Simulation summary

formula & space group & case & functional & remark & result & observed \\
\hline
strontium zinc oxide & R$\bar{3}$m, rhombohedral & (10$\bar{1}$0) in-plane biaxial strain of -2% & HSE06 hybrid DFT & - & calculated lowest direct band-gap energy E$_{dir}$ 4.476 eV; directionally averaged hole effective mass (harmonic mean) 1.320 m_e; E$_{strained}$ − E$_{unstrained}$ 7.253 meV/atom; avg. in-plane stress (+ = tension) -2.915 GPa & SrZnO2 (Pnma): band gap 3.95 eV (nanostructure, optical absorption edge) \\
yttrium aluminum chloride YAlCl$_{6}$ & C2, monoclinic & +2% equibiaxial strain in (001), other strain components zero & HSE06+D3 & - & calculated lowest direct band-gap energy E$_{dir}$ 5.889 eV; E$_{strained}$ − E$_{unstrained}$ 3.661 meV/atom; avg. in-plane stress (+ = tension) 1.216 GPa & - \\
calcium niobium nitride Ca$_{2}$NbN$_{3}$ & C2/c, monoclinic & - & rSCAN & - & calculated lowest direct band-gap energy E$_{dir}$ 2.763 eV & - \\
zirconium platinum selenide ZrPt$_{2}$Se$_{6}$ & C2/m, monoclinic & (001) in-plane biaxial strain of +1.2% & PBEsol0 & - & calculated lowest direct band-gap energy E$_{dir}$ 1.806 eV & - \\
PbZr$_{2}$SrBa$_{2}$O$_{9}$ & P$\bar{3}$m1, trigonal & - & r2SCAN meta-GGA & - & calculated lowest direct band-gap energy E$_{dir}$ 3.682 eV & - \\
lanthanum indium bismuth selenide LaIn$_{2}$BiSe$_{4}$ & P2/m, monoclinic & (010) in-plane biaxial strain of +2.4% & r2SCAN meta-GGA & - & calculated lowest direct band-gap energy E$_{dir}$ 0.978 eV & - \\
SiC2N4 & Pn-3m & +3.6% biaxial strain in the (111) plane & DD-PBE0 & doubtful: the step to a band edge, which was taken from another method's bands, may not hold here & calculated lowest direct band-gap energy E$_{dir}$ 7.338 eV & - \\
body-centered tetragonal niobium dioxide & I4$_{1}$/a, tetragonal & (001) in-plane biaxial strain of -0.5% & HSE06 hybrid DFT & - & calculated lowest direct band-gap energy E$_{dir}$ 1.611 eV; E$_{strained}$ − E$_{unstrained}$ 0.781 meV/atom; avg. in-plane stress (+ = tension) -2.055 GPa & - \\
C$_{2}$H$_{4}$O$_{2}$SSe & Pc, monoclinic & under 3 GPa & r2SCAN+D3(BJ) & - & calculated lowest direct band-gap energy E$_{dir}$ 3.389 eV & - \\
Na$_{2}$H$_{11}$PO$_{8}$ & Pmn2$_{1}$, orthorhombic & +3% [100] uniaxial strain, lateral dimensions fixed & DFT-LDA & - & calculated lowest direct band-gap energy E$_{dir}$ 5.252 eV & - \\
rubidium sodium gold antimonide Rb$_{3}$NaAu$_{2}$Sb$_{2}$ & Pm, monoclinic & - & HSE06 hybrid DFT & - & calculated lowest direct band-gap energy E$_{dir}$ 1.398 eV; directionally averaged hole effective mass (harmonic mean) 1.282 m_e & - \\
strontium iodide & P6$_{3}$/mmc, hexagonal & - & r2SCAN meta-GGA & - & calculated lowest direct band-gap energy E$_{dir}$ 2.646 eV & - \\
La$_{3}$TeO$_{3}$ & R$\bar{3}$, rhombohedral & - & HSE06 hybrid DFT & - & calculated lowest direct band-gap energy E$_{dir}$ 0.702 eV & - \\
ordered CdSe$_{0.75}$Te$_{0.25}$ & R3m, rhombohedral & - & r2SCAN meta-GGA & - & calculated lowest direct band-gap energy E$_{dir}$ 0.491 eV & - \\
TeSe & P1 & - & AM05 & - & calculated lowest direct band-gap energy E$_{dir}$ 0.247 eV & Se0.5Te0.5 (alloy, P3121): optical gap 0.75 eV (approximate, nominal composition, optical absorption) \\
titanium platinum oxide TiPtO$_{4}$ & Imm2, orthorhombic & - & HSE06+D3(BJ) & doubtful & calculated lowest direct band-gap energy E$_{dir}$ 1.595 eV & - \\
sulphur dioxide & Aea2, orthorhombic & under 2 GPa & evGW0@r2SCAN & - & calculated lowest direct band-gap energy E$_{dir}$ 7.391 eV & - \\
CuInSnTeSe3 & P1 & +2.4% uniaxial strain along [010] & TPSSh & - & calculated lowest direct band-gap energy E$_{dir}$ 1.028 eV & - \\
CsNaCd2Sb2 & P-3m1 & - & HSE06 hybrid DFT & - & calculated lowest direct band-gap energy E$_{dir}$ 0.470 eV & - \\
magnesium mercury zinc telluride MgHg$_{2}$Zn$_{3}$Te$_{6}$ & Pmm2, orthorhombic & under 1 GPa & GLLB-SC & - & calculated lowest direct band-gap energy E$_{dir}$ 1.118 eV & - \\
cesium sodium silver oxide CsNa$_{2}$AgO$_{2}$ & I4/mmm, tetragonal & - & r2SCAN meta-GGA & - & calculated lowest direct band-gap energy E$_{dir}$ 2.665 eV & - \\
potassium calcium lead bromide K$_{2}$CaPbBr$_{6}$ & Fm$\bar{3}$m, cubic & - & vdW-DF-cx & - & calculated lowest direct band-gap energy E$_{dir}$ 3.732 eV & - \\
cesium gold oxide CsAuO & Cmcm, orthorhombic & - & DFT (PBEsol) & - & calculated lowest direct band-gap energy E$_{dir}$ 1.613 eV & - \\
Sr2ZnWO6 & Fm-3m & - & PBE0@PBE & - & calculated lowest direct band-gap energy E$_{dir}$ 5.626 eV & - \\